Calculated properties

[DFT (PBE)] ordered Hf0.5Ti0.5O2 in #119, +0.75% [110]/[001] shear strain (remark: doubtful: the cells may differ in a second way, such as a distortion that only some of them made, so their differences needn't come from the stated change): electron effective mass = 1.00 m_e
[DFT (r2SCAN)] Al2CoRu in #123, +6.75% [110]/[001] shear strain: lowest optical-branch frequency at the BZ center (negative for an imaginary mode) = 184.1 cm-1
[PET-OMat-S (machine-learned potential)] Fe3Ni5Pt4 in #38: atomic volume = 12.9 Å^3/atom
[DFT (PBE)] zinc-blende CTi: calculated min. direct gap = 0.415 eV
[DFT-LDA] AlBNP in #187, -2.4% equibiaxial strain in (0001): calculated min. direct gap = 0.853 eV
[DFT (PBEsol)] NaLiMg2F6 in Amm2, +2% biaxial strain in the (100) plane: atomic volume = 10.8 Å^3/atom
[DFT (PBEsol)] zinc-blende FeN in #216 (remark: doubtful): N(E) within ~0.2 eV of EF = 0.684 states/eV per atom, average electron speed at the Fermi level = 3.546 10⁵ m/s
[PBE+D3(BJ)] W2Mo2S7Se in Cm, +2.4% biaxial strain in the (100) plane, other dimensions held: electron effective mass = 0.68 m_e
[DFT (PBE)] InN4Sc2Y in #160, +1.5% biaxial strain in (0001), no Poisson relaxation (remark: doubtful): direction-averaged hole mass mh (harmonic mean) = 0.559 m_e
[DFT (PBE)] ordered Ba0.5Ca0.5TiO3 in #99: ΔHf = -3.10 eV per atom
[DFT (PBEsol)] wurtzite AlP in P63mc: transverse wave speed cT in a polycrystalline solid = 4.339 km/s, θD from the mean sound velocity = 526.4 K [measured: AlP (F-43m): Debye temperature = 687 K (300 K)]
[GW (G₀W₀@PBE)] YScSi2O7 in C2: calculated min. direct gap = 7.699 eV
[r2SCAN+rVV10] Ga2TeS in P-6m2, +1.5% biaxial strain in the (0001) plane: lowest optical-branch frequency at the BZ center (negative for an imaginary mode) = 17.65 cm-1
[DFT (PBEsol)] Cl2Co in #164, in the CoBr2 lattice: largest local magnetic moment (spin contribution) = 2.469 μB [measured: unstrained Cl2Co (R-3m): ordered moment = 3 μB (for Co, neutron diffraction)]
[DFT (PBE)] wurtzite BP in #186, +2% biaxial strain in (0001), no Poisson relaxation (remark: without LO-TO splitting): maximum zone-center phonon frequency (no LO-TO splitting) = 771 cm-1 [measured: unstrained BP (zinc blende, F-43m): highest zone-centre phonon = 794 cm⁻¹ (300 K, Raman scattering)]
[DFT (PBE)] zabuyelite (CLi2O3), -0.75% equibiaxial strain in (100): strain energy per atom = 0.519 meV per atom, average in-plane stress (σxx + σyy)/2 (tensile > 0) = -0.730 GPa